| Formula | Space group | System | Method | Remark | Result | measured |
|---|---|---|---|---|---|---|
| cubic AgB2C8CuN8 | F-43m, #216 | - | WC | - | calculated band gap 3.15 eV | - |
| tetragonal Co5Ru4 | I4/mmm, #139 | - | r2SCAN | - | magnetic moment 1.36 μB per atom | - |
| tetragonal Pb2SSe | P4/nmm, #129 | neutral antisite selenium on the sulfur sublattice, 32 atoms per supercell | PBEsol | - | calculated gap between filled and empty levels 0.110 eV; calculated widest gap near the Fermi level 0.323 eV | undoped PbS0.5Se0.5 (alloy, Fm-3m): band gap = 0.33 eV (300 K) |
| trigonal Cs2O3Te | P3, #143 | gallium incorporated on the tellurium sublattice, site fraction 1/6 | HSE06 | - | calculated widest gap near the Fermi level 3.556 eV; calculated gap between filled and empty levels 0.919 eV; net spin moment of the cell 1 μB; largest spin moment on one atom 0.304 μB | - |
| cubic CaLa3Se4 | Pm-3m, #221 | neutral antisite lanthanum on the calcium sublattice, 32-site supercell, all Δμ = 0 relative to the elemental phases | r2SCAN | - | formation energy -0.15 eV | - |
| tetragonal MoRu2Ti3 | P4/mmm, #123 | - | PBEsol | - | bulk modulus 217 GPa | - |
| cubic Ta3W5 | Im-3m, #229 | - | r2SCAN | - | density of states within about 0.4 eV of the Fermi level 0.539 states/eV per atom | - |
| NbMoS2Se2 | Pm | P substituting for Se (site 4 of 4), 1 in 8 | rev-vdW-DF2 | - | density of states within about 0.4 eV of the Fermi level 0.393 states/eV per atom | - |
| trigonal NiPV6 | P3, #143 | - | r2SCAN | - | formation energy -0.41 eV per atom | - |
| SiO2 | Ibam | - | r2SCAN | - | lattice constant a 4.838 Å; lattice constant b 10.76 Å; lattice constant c 8.932 Å | - |
| (010) orthorhombic BaF8Mo2 surface | Immm, #71 | 8.3 Å thick film | HSEsol | not the ground state | electron affinity 3.05 eV | - |
| (100) tetragonal Ir2La2P3Pt2 surface | I-4m2, #119 | 4.1 Å thick film | r2SCAN | - | density of states within about 0.2 eV of the Fermi level 0.585 states/eV per atom | - |